| formula | symmetry | system | functional | remark | result | measured |
|---|---|---|---|---|---|---|
| ZnC2Se2 | Pc | +2.4% biaxial strain in the (010) plane, other dimensions held | MS2 | doubtful: the gap is so narrow that the bands may be crossed or inverted | computed band gap 0.11 eV | - |
| AgAl3 | P4/mmm | on the lattice of CoAl3 | PBE | - | mean distance to the nearest neighbour 2.703 Å; mean distance from the Ag site to its 12 nearest neighbours 2.719 Å | - |
| PdNiZn2 | Pmmm | - | optB88-vdW | - | volume 13.4 Å³ per atom | - |
| Ta2MnB2 | P4/mbm | - | PBE | - | lattice constant a 5.838 Å; lattice constant c 3.308 Å | - |
| InGaAl4N6 | Cm | - | PET-OMAD-S+D3(BJ) (machine-learned potential) | - | lowest optical phonon at the zone centre (negative if imaginary) 101.8 cm⁻¹ | - |
| manganese(II) titanate (MnTiO3) | R3c | -3% biaxial strain in the (0001) plane | mBJ | - | net magnetic moment 0.00 μB per atom | - |
| HfCr2CN2 | P-3m1 | at 2 GPa | PET-MAD-S 1.6 (machine-learned potential) | - | volume 11.2 Å³ per atom | - |
| L12 Fe3Ga | Pm-3m | - | PET-OMat-S (machine-learned potential) | - | volume 12.2 Å³ per atom | volume 12.45 Å³/atom (diffraction) |
| Cs2GeBrI5 | I4mm | - | PET-OMAD-S (machine-learned potential) | without LO-TO splitting | highest zone-center phonon frequency 179 cm⁻¹ | - |
| SiH | P-3m1 | -2% biaxial strain in the (0001) plane | r2SCAN+D3(BJ) | doubtful | lattice constant c 5.032 Å; strain normal to the (0001) plane 1.814 % | unstrained SiH (P-3m1): a = 3.83, c = 5.4 Å (diffraction) |
| InGaAlP3 | P3m1 | -2% biaxial strain in the (0001) plane | GFN1-xTB (tight binding) | - | volume 22.6 Å³ per atom | - |
| PtCu5 | P4/mmm | - | PBE | - | formation energy -0.04 eV per atom | - |
| Cd8S4Se3Te | P3m1 | - | PBE | - | volume 28.6 Å³ per atom | - |
| wurtzite GaP | P63mc | - | r2SCAN+D3(BJ) | - | volume 20.3 Å³ per atom | GaP (F-43m): volume 20.24 Å³/atom (diffraction) |
| tetragonal potassium hexabromotellurate | - | - | PBE+D3(BJ) | doubtful: it includes the strain energy of another functional's geometry | formation energy -1.28 eV per atom | - |
| half-Heusler titanium nickel tin | F-43m | +0.75% biaxial strain in the (001) plane | rev-vdW-DF2 | - | computed smallest direct gap 1.091 eV | - |
| Pd4Co2Si3 | Amm2 | spins alternating (010) planes | PBEsol | - | net magnetic moment 0.00 μB per atom | - |
| LiAlNbP3 | Ama2 | - | PET-MAD-S 1.6 (machine-learned potential) | doubtful: it relaxed to a cell whose proportions differ from the given one's by over 8%; without LO-TO splitting | highest zone-center phonon frequency 410 cm⁻¹ | - |
| AuCuSbBi | P3m1 | - | PBE | - | density of states within about 0.2 eV of the Fermi level 0.389 states/eV per atom | - |
| PbCdGeS4 | I-4 | - | HSE06@PBE | - | computed smallest direct gap 3.129 eV | - |
| Ru2WVO8 | Cmmm | on the lattice of Hf2WVO8 | PBEsol | doubtful | density of states within about 0.4 eV of the Fermi level 0.649 states/eV per atom; spin polarisation near the Fermi level -41.89 %; largest spin moment on one atom 1.097 μB | - |
| PbSi7C8 | R3m | -0.5% biaxial strain in the (0001) plane | GFN1-xTB (tight binding) | - | computed band gap 1.34 eV | - |
| Cu2SSe | P3m1 | - | PBE | doubtful: it includes the strain energy of another functional's geometry | formation energy -0.16 eV per atom | - |
| Sn3GeO4 | Cm | - | rev-vdW-DF2 | - | shortest distance from O to its first shell of neighbours 2.009 Å; longest distance from O to its first shell of neighbours 2.274 Å | - |
| yttrium niobate (YNbO4) | P21 | - | PBE | - | mean electron effective mass 1.51 electron masses | - |
| Cs2ZrF4Br2 | P4/mmm | +2% uniaxial strain along [001] | SCAN | doubtful: it includes the strain energy of another functional's geometry | energy relative to the unstrained cell 3.410 meV/atom | - |
| wurtzite zinc sulphide | P63mc | - | PBEsol | - | lowest optical phonon at the zone centre (negative if imaginary) 65.13 cm⁻¹; mean electronic relative permittivity 5.990 | ZnS (zincblende, F-43m): electronic permittivity 5 |
| PbSi5Ge5C | Cm | - | PET-OMAD-S (machine-learned potential) | - | lowest optical phonon at the zone centre (negative if imaginary) 57.42 cm⁻¹ | - |
| K3NaCrCl6 | R-3m | at 2 GPa | LDA | - | net magnetic moment 0.36 μB per atom | - |
| Ca2NH | P-3m1 | -3% uniaxial strain along [0001] | GW (G0W0@PBE) | - | computed smallest direct gap 2.470 eV | - |
| TaInF5 | Immm | - | LDA | doubtful | density of states within about 0.2 eV of the Fermi level 0.488 states/eV per atom | - |
| CoFe2O4 | Fd-3m | - | PBEsol | - | formation energy -1.10 eV per atom | formation enthalpy -1087.4 kJ/mol (298 K) |